First-principles data

crystal, space group, functional, volume [Å³ per atom], experiment
Na2PdTe, P63/mmc, r2SCAN, 23, -
SrMoF₆, Fm-3m, r2SCAN+U, 21, -
CaBe2Ge2-type YIr₂Si₂, -, r2SCAN+rVV10, 16, "volume 16.12 Å³/atom (293 K, diffraction)"
rock-salt AgBr, -, HSE06, 25, volume 24.07 Å³/atom (diffraction)